Simulation summary

| Crystal | Space group | System | Functional | Remark | Result | measured |
|---|---|---|---|---|---|---|
| Zn6SSe3Te2 | P3m1 | under an applied pressure of 4.5 GPa | PET-OMat-S (machine-learned potential) | - | cell volume per atom 23.2 Å³/atom | - |
| SbBN2 | Pmmn | - | rev-vdW-DF2 | - | theoretical density 5.689 g/cm^3; average nearest-neighbour interatomic distance 1.637 Å; unit-cell parameter a 2.712 Å; unit cell dimension b 4.784 Å; cell length c 7.226 Å; mean Sb-site bond distance (CN = 3) 2.308 Å | - |
| Ba2LaNbS6 | C2/m | -0.8% (001) biaxial strain | DFT (PBE) | - | calculated band-gap energy 0.79 eV | - |
| FeOF | Pmn21 | -2.4% biaxial strain in the (001) plane | DFT (PBEsol) | - | magnetization M 0.00 μB per atom | - |
| CaMgCo2Al8 | Cmmm | - | DFT (PBEsol) | - | density of states within about 0.4 eV of the Fermi energy 0.295 states/eV per atom | - |
| CaGe2 | Cmmm | - | PBE+D3(BJ) | doubtful: it includes the strain energy of another functional's geometry | E − E(R-3m) 98.17 meV/atom | - |
| CdSnSe2 | P-6m2 | - | DFT (LDA) | - | lowest ω_opt(Γ) (< 0 if imaginary) 43.78 cm⁻¹ | - |
| chalcopyrite NaPN2 | - | -0.8% (001) biaxial strain | DFT (PBE) | - | me* 0.87 m_e | - |
| MoTa2NbC4 | Pmm2 | under an applied pressure of 5 GPa | DFT (PBEsol) | - | density of states within about 0.2 eV of the Fermi energy 0.615 states/eV per atom | - |
| SnC | R3m | +0.75% (0001) biaxial strain | PET-MAD-S 1.6+D3(BJ) (machine-learned potential) | - | cell volume per atom 16.1 Å³/atom | - |
| MnFeNi | P3m1 | -1.5% uniaxial strain along [0001] | DFT (PBEsol) | - | cell volume per atom 10.1 Å³/atom | - |
| BiNbSi2 | P63mc | - | WC | - | density of states within about 0.2 eV of the Fermi energy 0.480 states/eV per atom | - |
| Cr2HfZrN4 | P2/m | on the lattice of Cr2HfTiN4 | DFT (r2SCAN) | - | density of states within about 0.2 eV of the Fermi energy 0.196 states/eV per atom; spin polarization around the Fermi energy -69.75 %; highest spin moment of any atom 2.384 Bohr magnetons | - |
| Be6Mn2FeNi20 | Fm-3m | - | DFT (PBE) | - | unit-cell parameter a 10.65 Å | - |
| LiAgCO3 | Pm | - | MACE-MPA-0 (machine-learned potential) | - | formation energy from the elements -1.41 eV atom⁻¹ | - |
| scheelite SrWO4 | - | under uniaxial strain of +3.6% in the [001] direction | DFT (PBEsol) | without LO-TO splitting | highest Γ-point phonon frequency 911 cm⁻¹ | unstrained SrWO4 (I41/a): highest zone-centre phonon 921 cm⁻¹ (room-temperature Raman scattering) |
| α-V2O5 | - | - | PET-OMAD-S+D3(BJ) (machine-learned potential) | - | cell volume per atom 12.1 Å³/atom | volume 12.80 Å³/atom (292 K, diffraction) |
| Ag3In | P-3m1 | -1.2% (0001) biaxial strain | DFT (PBEsol) | - | cell volume per atom 17.9 Å³/atom | unstrained Ag3In (Pm-3m): volume 17.79 Å³/atom (diffraction) |
| AgSbI4 | P3m1 | - | DFT (LDA) | - | formation energy from the elements -0.46 eV atom⁻¹ | - |
| Ba5Ti4CrO15 | Cmmm | - | DFT (r2SCAN) | - | highest spin moment of any atom 2.270 Bohr magnetons | - |
| PbCdS2 | R-3m | in the unit cell of PbHgS2 | DFT (PBEsol) | - | calculated band-gap energy 0.75 eV | - |
| Si2GeSn | P-4m2 | +2.4% biaxial strain in the (001) plane, other dimensions held | PET-OMat-S (machine-learned potential) | - | strain energy 11.98 meV/atom; average in-plane stress (tensile positive) 3.054 GPa | - |
| Nb4BCO2 | P-3m1 | - | DFT (PBEsol) | - | theoretical density 7.754 g/cm^3; average nearest-neighbour interatomic distance 2.202 Å; unit-cell parameter a 3.137 Å; cell length c 10.71 Å; mean O-site bond distance (CN = 6) 2.359 Å | - |
| Mg3Hg3Se2Te4 | P3m1 | - | DFT (PBEsol) | without LO-TO splitting | highest Γ-point phonon frequency 280 cm⁻¹ | - |